Simulation summary

| formula | symmetry | theory | remark | net spin moment [Bohr magnetons per atom] | observed |
|---|---|---|---|---|---|
| barium magnesium germanide BaMgGe | P4/nmm | DFT-r2SCAN | - | 0.00 | - |
| aluminum vanadium oxide AlVO3 | R-3 | r²SCAN+U | the magnetic order is undecided | 0.00 | - |
| rhenium palladium phosphide RePdP2 | Pmn21 | r²SCAN+rVV10 | - | 0.00 | - |
| Al2C | R-3 | DFT-r2SCAN | - | 0.00 | - |
| cobalt oxide CoO | Ama2 | r²SCAN+U | - | 0.00 | - |
| neodymium palladium hydride NdPd3H4 | Cmm2 | r²SCAN+rVV10 | 4f moments left out | 0.00 | - |
| sodium vanadium oxide Na2V3O7 | C2/m | DFT-r2SCAN | - | 0.00 | - |
| calcium ruthenium oxide CaRu2O5 | P42/mnm | DFT-r2SCAN | - | 0.00 | - |
| ordered ThTe0.5S0.5 | P63/mmc | r²SCAN+rVV10 | - | 0.00 | - |
| GaSnNO4 | Pc | r²SCAN+rVV10 | - | 0.00 | - |
| LiNbO3-type NiTiO3 | - | r²SCAN+U | - | 0.00 | NiTiO3 (R-3): saturation moment per atom 0.446 μB (in a saturating field, 1.5 K, pulsed-field magnetisation) |
| Fe2WO6 | Aea2 | r²SCAN+U | - | 0.00 | - |